First-principles data

compound & symmetry & system & functional & remark & result & experimental value \\
\hline
cubic AlAs (110)/trigonal HfSe$_2$ (0001) interface & - & - & r2SCAN+rVV10 with HSE06 band edges & - & valence offset (film less substrate) 0.0875 eV; conduction offset (film less substrate) 1.07 eV & - \\
Fm-3m K2PtCl6(100) on P-421m BaS3(001) & - & - & r2SCAN+rVV10 with HSE06 band edges & - & valence offset (film less substrate) -0.807 eV; conduction offset (film less substrate) -0.334 eV & - \\
body-centered cubic Na & - & - & r²SCAN & - & volume 37.7 Å³ per atom & volume 37.98 Å³/atom (78 K, diffraction) \\
hexagonal CdS (10$\bar{1}$0)/tetragonal Ba$_2$ZnN$_2$ (101) interface & - & - & r2SCAN+rVV10 with HSE06 band edges & - & valence offset (film less substrate) -0.921 eV; conduction offset (film less substrate) 0.0868 eV & - \\
tetragonal TeO$_2$ (110)/cubic CeO$_2$ (111) interface & - & - & r2SCAN+rVV10 with HSE06 band edges & - & valence offset (film less substrate) 0.762 eV; conduction offset (film less substrate) 1.41 eV & - \\
P213 RhSi(100) on P42/mnm MgF2(100) & - & - & r2SCAN+rVV10 with HSE06 band edges & this method failed a lab check: a barrier's change between two metals on one substrate & electron barrier 2.57 eV; hole barrier 7.06 eV & - \\
Fm-3m NiSi2(110) on F-43m ZnS(110) & - & - & r2SCAN+rVV10 & - & shortest distance across 2.27 Å; interface dipole 0.108 eV & - \\
Pm-3m HfRu(110) on R-3m RbNdO2(10-14) & - & - & r2SCAN+rVV10 & - & shortest distance across 2.03 Å; interface dipole 3.33 eV & - \\
hexagonal ZrO & - & - & r²SCAN & - & density 6.92 g/cm³; energy above competing phases -42 meV/atom; cohesive energy 7.17 eV/atom; states at Fermi level 0.02 per eV per atom & - \\
Zn$_3$Sn in contact with HfSiO$_4$ & - & - & r2SCAN with HSE06 band edges & a learned potential made the glass; doubtful & hole barrier 4.46 eV & - \\
rhombohedral CaCN$_2$ (11$\bar{2}$0)/cubic InP (110) interface & - & - & r2SCAN+rVV10 with HSE06 band edges & - & valence offset (film less substrate) -1.15 eV; conduction offset (film less substrate) 2.32 eV & - \\
I4/mmm MoSi2(001) on R-3m AgScO2(01-12), fit 2 & - & - & r2SCAN+rVV10 & this method failed a lab check: work of separation & work of separation 1.68 J/m² & - \\
junction between Al$_{0.125}$Ga$_{0.875}$As$_{0.9375}$P$_{0.0625}$ and In$_{0.5}$Al$_{0.3125}$Ga$_{0.1875}$P, coherently strained to (001)-oriented In$_{0.4375}$Al$_{0.5625}$P & - & - & HSE06 + SOC & - & electron barrier from the first layer into the second 0.131 eV; hole barrier from the first layer into the second 0.570 eV; theoretical first layer's gap 1.50 eV; theoretical second layer's gap 2.20 eV & - \\
wurtz-stannite Cu$_2$CdSiS$_4$ (110)/cuprite Cu$_2$O (111) interface & - & - & r2SCAN+rVV10 & - & work of separation 0.993 J/m²; shortest distance across 2.05 Å; interface dipole -0.0415 eV & - \\
tetragonal AlInP$_2$ (001) [zincblende (100)]/tetragonal BaMoO$_4$ (001) interface & - & - & r2SCAN+rVV10 with HSE06 band edges & - & valence offset (film less substrate) 3.96 eV; conduction offset (film less substrate) 0.622 eV & - \\
vertical W$_{0.75}$Mo$_{0.25}$Se$_2$/PtTeSe heterostructure of monolayers & - & - & r2SCAN+rVV10 & - & binding energy 16.1 meV/Å²; spacing 3.44 Å; interface dipole -0.109 eV & - \\
hexagonal ScTaN$_2$ & P6$_3$/mmc, hexagonal & - & r²SCAN & - & shear modulus 211 GPa; Young's modulus 511 GPa & - \\
Fe8Co2Ga & C2/m & (51-1) surface & r²SCAN & - & work function 4.82 eV & - \\
SnSe2 on HfNBr & - & - & r2SCAN+rVV10 with HSE06 band edges & this method failed a lab check: barrier for holes & hole barrier from the lower sheet into the upper -0.484 eV & - \\
cubic HfO$_2$ (110)/rhombohedral BaTiF$_6$ (01$\bar{1}$2) interface & - & - & r2SCAN+rVV10 & - & work of separation 2.03 J/m²; shortest distance across 1.78 Å; interface dipole 0.528 eV & - \\
P63/mmc C(0001) on I222 Ag2BaSnSe4(010) & - & - & r2SCAN+rVV10 & this method failed a lab check: work of separation & work of separation 0.201 J/m² & - \\
tetragonal CaC$_4$O$_4$ & I4$_1$/amd, tetragonal & - & an optimally tuned hybrid & - & theoretical band gap 7.60 eV & - \\
junction between MgTe$_{0.0625}$Se$_{0.9375}$ and Hg$_{0.125}$Cd$_{0.875}$S$_{0.6875}$Se$_{0.3125}$, coherently strained to (001)-oriented InP & - & - & HSE06 + SOC & - & electron barrier from the first layer into the second -1.40 eV; hole barrier from the first layer into the second -0.252 eV; theoretical first layer's gap 3.18 eV; theoretical second layer's gap 1.54 eV & - \\
vertical MoSe$_2$/BiBrTe heterostructure of monolayers & - & - & r2SCAN+rVV10 & - & binding energy 14.0 meV/Å²; spacing 3.62 Å; interface dipole 0.0149 eV & - \\
CsCl-type NdCd (100)/rhombohedral Ca$_2$AsI (0001) interface, lattice match 3 & - & - & r2SCAN+rVV10 with HSE06 band edges & this method failed a lab check: a barrier's change between two metals on one substrate; 4f levels left out & electron barrier 0.676 eV; hole barrier 1.43 eV & - \\
Fm-3m Mg2Sn(110) on Fm-3m Rb2PtCl6(110) & - & - & r2SCAN+rVV10 & - & work of separation 1.11 J/m²; shortest distance across 2.39 Å; interface dipole -1.11 eV & - \\
Pm-3m SrZrO3(100) on P42/mnm TiO2(100) & - & - & r2SCAN+rVV10 with HSE06 band edges & - & valence offset (film less substrate) -0.558 eV; conduction offset (film less substrate) 0.916 eV & - \\
Pnma Ni2Si(001) on Pnna BiTaO4(010) & - & - & r2SCAN+rVV10 & this method failed a lab check: work of separation & work of separation 1.30 J/m² & - \\
fluorite-type PrH$_2$ (110)/cubic TiN (100) interface & - & - & r2SCAN+rVV10 & - & work of separation 0.975 J/m²; shortest distance across 2.16 Å; contact potential -0.941 eV & - \\
tetragonal Ni$_2$B (211)/orthorhombic NaAlF$_4$ (010) interface & - & - & r2SCAN+rVV10 & - & shortest distance across 2.40 Å; interface dipole 1.12 eV & - \\
monoclinic XeF$_4$ (100)/hexagonal BN (0001) interface & - & - & r2SCAN+rVV10 & - & work of separation 0.198 J/m²; shortest distance across 2.81 Å; interface dipole 0.149 eV & - \\
junction between Ga$_{0.25}$In$_{0.75}$Sb and InAs$_{0.125}$P$_{0.0625}$Sb$_{0.8125}$, coherently strained to (001)-oriented In$_{0.5}$Al$_{0.5}$Sb & - & - & HSE06 + SOC & a layer has next to no gap & electron barrier from the first layer into the second -0.144 eV; hole barrier from the first layer into the second 0.0837 eV; theoretical first layer's gap 0.106 eV; theoretical second layer's gap 0.0458 eV & - \\